orthorhombic Cd1 Hg4 Se5 in #44 by PET-OMat-S (machine-learned potential) => energy of formation -0.28 eV/atom
tetragonal Ag1 Cu1 Sb1 in #129 by DFT (r2SCAN) => energy of formation 0.12 eV/atom
tetragonal Ga2 Ru1 in #139 by DFT (r2SCAN) => energy of formation -0.37 eV/atom; vs expt.: Ga2 Ru1 (Fddd): formation enthalpy -123 kJ/mol (powder, high-temperature direct synthesis calorimetry)
Hf4BN3 in Pm-3m by DFT (r2SCAN) => energy of formation -1.75 eV/atom